DFT results

Ti6SnPb (Pm-3), 1/1 superlattice / r²SCAN / calculated energy gap 0.0 eV
CrHfC2 (I41/amd) / HSE06 / calculated energy gap 0.0 eV
Zr8Co2IrPt (P422), 1/1 superlattice / PBEsol / calculated energy gap 0.0 eV
Sr2Ca2NiCo3 (Pmm2), 1/1 superlattice / BEEF-vdW / calculated energy gap 0.0 eV
YGaSi2 (P4/mmm) / r2SCAN+rVV10 / calculated energy gap 0.0 eV
NbNi (P4/mmm) / r²SCAN / calculated energy gap 0.0 eV
NiTi martensite / WC / calculated energy gap 0.0 eV [experiment: band gap 0 eV (martensite, metallic, no gap)]
HoCsS2 (R-3m) / PBEsol+SOC (remark: not the ground state; doubtful: the gap is so narrow that the bands may be crossed or inverted) / calculated energy gap 0.1 eV
La2CuAuIn2Ga4 (Pmm2), 1/1 superlattice / PBEsol / calculated energy gap 0.0 eV
NaCaCl3 (R3c) / PBEsol / calculated energy gap 5.5 eV
V2SiGeO4 (R-3m), 1 + 1 superlattice / HSE06 / calculated energy gap 0.0 eV
TaTiSi4 (P2/c), 2/2 superlattice / LDA / calculated energy gap 0.0 eV
MnPd2Pt2Ni3 (I4mm), 1 + 1 superlattice / PBEsol / calculated energy gap 0.0 eV
Mo4Rh2CoNi (Pmm2), 1 + 1 superlattice / r²SCAN / calculated energy gap 0.0 eV
In3Ga3P4As2 (C222), 1/1 superlattice / PBEsol / calculated energy gap 0.5 eV
CrMoAs4 (P-3m1), 2 + 2 superlattice / PBEsol+DMFT / calculated energy gap 0.0 eV
Sr2AgHgBi2 (P3m1), 2/2 superlattice / r²SCAN / calculated energy gap 0.0 eV
Sc2Ru3Co (R-3m) / optB88-vdW / calculated energy gap 0.0 eV
α-cristobalite GeO2 / PBEsol / calculated energy gap 3.4 eV [experiment: GeO2 (rutile, P42/mnm): band gap 4.6 eV (single crystal, spectroscopic ellipsometry)]
TaNb (R-3m) / LDA / calculated energy gap 0.0 eV
Li2TaNbO4 (P-6m2), 1/1 superlattice / WC / calculated energy gap 1.5 eV
NbS (P-6m2) / r²SCAN / calculated energy gap 0.0 eV
SnS2 (I-42d) / HSE06 / calculated energy gap 3.1 eV [experiment: SnS2 (P-3m1): band gap 2.1 eV (n-type)]
Pb2SeS (P4/mmm), 1/1 superlattice / HSE06 / calculated energy gap 0.7 eV [experiment: PbS0.5Se0.5 (alloy, Fm-3m): band gap 0.33 eV (300 K)]